[PBEsol] Mn₃Pd₁₂Sb in P4/mmm, neutral manganese on the palladium site (site 5 of 5), supercell of 32 atoms: DOS within ~0.4 eV of E_F = 0.773 states/eV per atom, degree of spin polarisation around E_F = 10.81 %, total spin moment m_s of the cell = 31.07 Bohr magnetons, largest on-site spin moment = 3.933 Bohr magnetons
[PET-MAD-S 1.6 (machine-learned potential)] In₈PAs₆Sb in Fmm2, neutral lithium at an interstitial site, relative to the pure elements, supercell of 32 atoms: ΔE_f = -0.97 eV
[HSE06] HfIrAl₂ in Cmcm, (010)-oriented surface, 4.8 Å slab: calculated bandgap = 0.00 eV
[BEEF-vdW] SrY₄Se₅ in C2/m, (100)-oriented surface, 11.8 Å slab: DOS within ~0.2 eV of E_F = 0.471 states/eV per atom
[r2SCAN+rVV10] SrGe₂I₆ in C2/m (remark: doubtful): hole effective mass (harmonic mean over directions) = 1.189 m₀
[HSE12s] Pd₄BiAs₃ in Imm2, (010)-oriented surface, 6.0 Å slab: electron work function = 5.15 eV
[r²SCAN] chalcopyrite silver aluminum selenide, selenium-site phosphorus, substituted fraction x = 1/16: calculated largest eigenvalue gap in the neighborhood of the Fermi level = 1.357 eV, calculated E_LUMO − E_HOMO = 0.372 eV; vs experiment: undoped AgAlSe2 (I-42d): band gap 2.55 eV
[HSE12] Zr3Fe in P4/mmm, Co substituting for Fe, 1 in 8 (remark: doubtful: the run may have ended in a false, metastable or unconverged electronic or spin state): DOS within ~0.4 eV of E_F = 0.701 states/eV per atom, degree of spin polarisation around E_F = -5.29 %, total spin moment m_s of the cell = 11.74 Bohr magnetons, largest on-site spin moment = 2.636 Bohr magnetons
[LDA] In₃Ga₃Al₂P₈ in P4̄, neutral gallium on the indium site (site 2 of 2), supercell of 32 atoms: calculated largest eigenvalue gap in the neighborhood of the Fermi level = 1.377 eV, calculated E_LUMO − E_HOMO = 1.377 eV
[PBEsol] NdY₃S₆ in P2₁/m, (010)-oriented surface, 5.9 Å slab: γ_surf = 0.90 J/m²
[HSE06] Cs₂RbCrF₆ in Fm3̄m: enthalpy of formation = -3.03 eV per atom
[r2SCAN+SOC] RuPdGa2 in Fm-3m, neutral Pd-on-Ga antisite, 32-atom cell, from the pure elements: ΔE_f = 0.43 eV